Be2SnGeP4 (I-4), -1.5% biaxial strain in the (001) plane, other dimensions held by DD-RSH-CAM => theoretical smallest direct gap 1.773 eV
K2ScTlI6 (R3) by HISS => theoretical smallest direct gap 3.814 eV
KNa2Au3P2 (R-3m), [1-100]–[0001] shear strain: +3% by DSH => theoretical smallest direct gap 1.487 eV
In3Al2P3As2 (R3m) by PBE0 => theoretical smallest direct gap 2.108 eV
CdI2-type SiS2 (P-3m1), +1% uniaxial strain along [11-20], other dimensions held by r2SCAN+D3(BJ) => theoretical smallest direct gap 2.308 eV
zinc-blende GaN (F-43m) by hybrid DFT (HSE06) => theoretical smallest direct gap 3.042 eV; vs expt.: band gap 3.3 eV (zincblende, low temperature)
CaMgBiCl (R-3m) by HSE06+D3 => theoretical smallest direct gap 2.044 eV
Al2GeS (I-42d) by TASK => theoretical smallest direct gap 2.330 eV
Al3PAsSb (P3m1), +0.8% biaxial strain in the (11-20) plane by hybrid DFT (HSE06) => theoretical smallest direct gap 1.287 eV
ilmenite-type MgGeO3 (R-3) by DFT (r2SCAN) => theoretical smallest direct gap 4.994 eV; vs expt.: MgGeO3 (Pbca): optical gap 5.68 eV (polycrystal, 295 K, diffuse reflectance)
Fr2NaScBr2Cl4 (I4/mmm) by DFT-PBEsol => theoretical smallest direct gap 3.594 eV
ordered Ga0.5Al0.5N (R-3m), [0001]–[1-100] shear strain: +4.5% by DD-r2SCANH => theoretical smallest direct gap 4.350 eV